| Compound | Symmetry | System | Functional | Remark | Result | measured |
|---|---|---|---|---|---|---|
| Zr3Pt3ZnAl2 | Amm2 | (010) slab, t_film = 18.3 Å | r2SCAN meta-GGA | - | surface energy γ 2.14 J/m^2 | - |
| CoAuSn6 | R-3 | - | DFT (PBEsol) | - | mean density of states in a window of roughly ±0.4 eV centred on EF 0.529 states/eV per atom | - |
| HfZr2MoN4 | P3m1 | neutral nitrogen self-interstitial (N_i), 32-atom simulation cell | r2SCAN meta-GGA | - | mean density of states in a window of roughly ±0.4 eV centred on EF 0.331 states/eV per atom | - |
| BaSrMg2Si2 | P4mm | neutral strontium on the magnesium site (Sr_Mg), 24-atom simulation cell | DFT-LDA | - | mean density of states in a window of roughly ±0.4 eV centred on EF 0.191 states/eV per atom | - |
| CrPtNi3 | C2/m | (100) slab, t_film = 19.0 Å | WC | - | theoretical electronic band gap 0.00 eV | - |
| Ti3Mn3Cr2 | R-3m | - | r2SCAN meta-GGA | - | mean density of states in a window of roughly ±0.4 eV centred on EF 0.993 states/eV per atom | - |
| K3H2F | Immm | (100) slab, t_film = 3.9 Å | r2SCAN meta-GGA | - | ionization potential 3.79 eV | - |
| Hg6Cd2Se3STe4 | Pm | - | PET-OMat-S (machine-learned potential) | - | S-wave velocity of the polycrystalline material 1.403 km/s; ΘD (elastic) 146.0 K | - |
| La3Ga3Al8 | Immm | - | r2SCAN meta-GGA | - | unit-cell parameter a 4.468 angstrom; lattice constant b 10.20 angstrom; c 12.92 angstrom | - |
| scheelite-type lutetium orthovanadate | - | tantalum-on-lutetium substitution (Ta_Lu), substitution level 1/4 | DD-r²SCANH | doubtful | theoretical maximum gap around the Fermi energy 1.664 eV | undoped LuVO4 (I41/amd): band gap = 3.87 eV (luminescence excitation spectra) |
| YPd2Sb | P63/mmc | - | optB88-vdW | - | theoretical electronic band gap 0.00 eV | - |
| Cs2Se | Fdd2 | (010) surface, 19.2 Å film | DFT-LDA | - | ionization potential 2.85 eV | - |
| In4Al3Sb7 | Imm2 | cadmium-on-indium substitution (Cd_In) (site 2 of 2), substitution level 1/8 | DFT-LDA | - | energy of substitution 0.56 eV | - |
| Ca3Pd2As4 | C2/m | (110) slab, t_film = 8.1 Å | DFT (PBEsol) | - | workfunction 3.70 eV | - |
| Rh2Co4Pt | R3m | - | r2SCAN meta-GGA | - | mean density of states in a window of roughly ±0.2 eV centred on EF 0.955 states/eV per atom; spin polarization near EF -60.90 %; maximum local spin moment 2.116 μB | - |
| Mg7In2Ga2 | C2/m | (100) slab, t_film = 3.4 Å | DFT (PBEsol) | - | workfunction 3.52 eV | - |
| CuZnP2O7 | C2 | - | r2SCAN meta-GGA | - | maximum local spin moment 0.740 μB | - |
| Ti2NbSi2 | P4/mbm | zirconium-on-titanium substitution (Zr_Ti), substitution level 1/12 | HSE06 hybrid DFT | - | mean density of states in a window of roughly ±0.4 eV centred on EF 0.379 states/eV per atom | - |
| RbAg2Cl3 | Immm | - | HSE06 hybrid DFT | - | atomic volume 27.8 Å^3/atom | - |
| Cu2HgGeSe3Te | Cm | Si substituting for Ge, 1 in 4 | DFT (PBEsol) | - | mean density of states in a window of roughly ±0.4 eV centred on EF 0.140 states/eV per atom | - |
| Mn6Co5Ni | Immm | (001) slab, t_film = 6.0 Å | MEAM (force field) | - | surface energy γ 1.74 J/m^2 | - |
| Y4BSe2S | Cmmm | - | r²SCAN+SOC | - | atomic volume 22.5 Å^3/atom | - |
| 8H-zinc sulfide | - | iodine-on-sulfur substitution (I_S) (site 1 of 4), substitution level 1/32 | HSE06 hybrid DFT | doubtful | theoretical maximum gap around the Fermi energy 2.170 eV; net spin magnetisation per cell 0.500 μB; maximum local spin moment 0.041 μB | undoped ZnS (8H, P63mc): band gap = 3.83 eV |
| Sn2S3 (tin sesquisulfide) | - | neutral tin on the sulfur site (Sn_S) (3-fold site) in a sheet, 30-atom simulation cell | r2SCAN meta-GGA | doubtful | ionization potential 5.43 eV | - |
| Y3Cu7Zn2 | C2/m | neutral Cu vacancy (6-fold site), 36-atom cell | HSE06 hybrid DFT | - | mean density of states in a window of roughly ±0.4 eV centred on EF 0.461 states/eV per atom | - |
| Ba2Nb2O7 | Cmc21 | tin-on-niobium substitution (Sn_Nb) (6-fold site), substitution level 1/8 | DFT (PBEsol) | doubtful: it relaxed to a cell whose proportions differ from the given one's by over 8% | energy of substitution 6.33 eV | - |
| RuPtP | - | slab cut parallel to the (110) plane, approx. thickness 8 Å, Au instead of the outermost Pt | r2SCAN meta-GGA | - | workfunction 4.69 eV | - |
| Mg3Au2In4 | C2/m | - | DFT-LDA | - | mean density of states in a window of roughly ±0.4 eV centred on EF 0.324 states/eV per atom | - |
| MgRhCuSn | F-43m | (110) slab, t_film = 4.4 Å | HSE06 hybrid DFT | - | theoretical electronic band gap 0.00 eV | - |
| La2BiO2 | I4/mmm | niobium-on-lanthanum substitution (Nb_La), with 10% niobium | r2SCAN meta-GGA | - | mean density of states in a window of roughly ±0.4 eV centred on EF 0.283 states/eV per atom | - |
| Ga8AlInAs2P8 | C2 | - | SOGGA | doubtful: it includes the strain energy of another functional's geometry | energy of mixing ΔE_mix (reference states: Ga4AlAsP4 and Ga4InAsP4, both in space group Imm2) -0.771 meV atom⁻¹ | - |
| ZrSnS4 | Cm | - | N12 | doubtful: it includes the strain energy of another functional's geometry | ΔHf -0.83 eV atom⁻¹ | - |